Simulation summary

compound & symmetry & system & method & remark & result & measured \\
\hline
MgSnAs$_2$ & - & (11$\bar{2}$0)-oriented film, thickness: approx. 9 Å, indexing: ordered cell, substitution: Sb for outermost As & GGA-PBE & - & mean distance to the nearest neighbour 2.617 Å; height between the outermost atoms 8.021 Å; distance from a replaced site to the nearest atom of the rest of the film 2.711 Å & - \\
triclinic Sn$_2$S$_3$Se & P$\bar{1}$, #2 & neutral Se self-interstitial (Se$_{i}$), 24-atom supercell, referenced to the pure elements & DFT-LDA & - & formation energy 1.72 eV & - \\
rhombohedral Hg$_5$SSe$_4$(11$\bar{2}$0) surface & R3m, #160 & 4.3 Å thick & GGA-PBEsol & - & electron affinity 4.22 eV & - \\
orthorhombic HgMg$_2$SeTe$_2$ & Imm2, #44 & - & GGA-PBEsol & - & lattice constant a 4.489 Å; lattice constant b 4.501 Å; lattice constant c 18.71 Å; density 5.125 g/cm³; mean distance to the nearest neighbour 2.703 Å; shortest distance between two atoms 2.597 Å & - \\
HfO2 & Pca21 & (100) surface, 10.4 Å film & DFT-LDA & doubtful: it includes the strain energy of another functional's geometry & surface energy 1.94 J/m² & - \\
maslovite (PtBiTe) & - & (001) surface, 6.8 Å thick & GGA-PBE & - & electron affinity 4.27 eV & - \\
monoclinic In$_2$Ga$_3$As$_4$Sb & Cm, #8 & - & RPBE & doubtful: it includes the strain energy of another functional's geometry & formation energy -0.22 eV per atom & - \\
silver & - & (111)-oriented film, ca. 9 Å thick, outermost silver exchanged for palladium & WC & - & density of states within about 0.2 eV of the Fermi level 0.541 states/eV per atom & - \\
trigonal Te & P3121 & (0001) surface, 6.0 Å film & rSCAN & - & electron affinity 5.37 eV & Te (hexagonal, P3121): electron affinity = 4.44 eV \\
orthorhombic KNaSe & Pnma, #62 & - & GGA-PBE & - & volume 28.9 Å³ per atom & volume = 28.00 Å³/atom (diffraction) \\
rhombohedral magnesium tin nitride(11$\bar{2}$0) surface & R3m, #160 & 3.4 Å thick & PBE+D3(BJ) & doubtful: it includes the strain energy of another functional's geometry & surface energy 1.42 J/m² & - \\
triclinic Ge$_5$Si$_7$ & P1, #1 & Al at the Ge position (Al$_{Ge}$) (site 5 of 5), site fraction 1/10 & GGA-PBE & - & substitution energy 0.67 eV & - \\
SrSnP & - & (100)-oriented film, thickness: approx. 9 Å, indexing: ordered cell, substitution: Bi for outermost Sn & GGA-PBEsol & doubtful & density of states within about 0.2 eV of the Fermi level 0.366 states/eV per atom & - \\
trigonal cesium antimony bromide & P$\bar{3}$m1, #164 & Pb at the Sb position (Pb$_{Sb}$), site fraction 1/4 & PBE+D3(BJ) & doubtful: it includes the strain energy of another functional's geometry & substitution energy 0.13 eV & - \\
rutile-type magnesium hydride & - & - & GGA-PBEsol & - & volume 10.0 Å³ per atom & volume = 10.27 Å³/atom (diffraction) \\
trigonal ZrSiC$_2$ & P3m1, #156 & Nb at the Zr position (Nb$_{Zr}$) (site 1 of 3), 16.7% Nb doping & GGA-PBE & - & lattice constant a 3.304 Å; lattice constant c 16.80 Å; mean distance from the doped site to its 4 nearest neighbours 2.077 Å; change in volume per atom -1.418 % & - \\
cubic InGa(110) surface & Pm$\bar{3}$m, #221 & 10.0 Å thick & GGA-PBE & doubtful: it includes the strain energy of another functional's geometry & surface energy 0.30 J/m² & - \\
WC-type molybdenum phosphide(11$\bar{2}$0) surface & - & 8.1 Å thick & RPBE & - & density of states within about 0.2 eV of the Fermi level 0.940 states/eV per atom & - \\
MgZnAl4O8 & F-43m & neutral O vacancy (next to 3 Al and 1 Mg), 28-atom cell, from the pure elements & SevenNet-l3i5 (machine-learned potential) & - & formation energy 7.54 eV & - \\
monoclinic arsenic trisulfide & C2/m, #12 & Se at the As position (Se$_{As}$) (6-fold site), site fraction 1/12 & r2SCAN+D3(BJ) & - & lattice constant a 13.31 Å; lattice constant b 3.618 Å; lattice constant c 9.186 Å; mean distance from the doped site to its 6 nearest neighbours 2.572 Å; change in volume per atom 1.458 % & - \\
orthorhombic Na$_2$MnCl$_4$(010) surface & Pbam, #55 & 11.7 Å thick & revPBE & - & largest spin moment on one atom 4.521 μB & - \\
NaAgLi2S2 & P-4m2 & - & GGA-PBE & - & volume 18.9 Å³ per atom & - \\
α-germanium selenide & - & - & GGA-PBEsol & doubtful: it includes the strain energy of another functional's geometry & formation energy -0.23 eV per atom & formation enthalpy = -50.3 kJ/mol (298.15 K) \\
orthorhombic copper indium diselenide(100) surface & Pmn2$_1$, #31 & 4.1 Å thick & GGA-PBE & - & ionization energy 4.93 eV & CuInSe2 (I-42d): ionisation energy = 5.65 eV (single crystal, (011) face, photoelectron spectroscopy) \\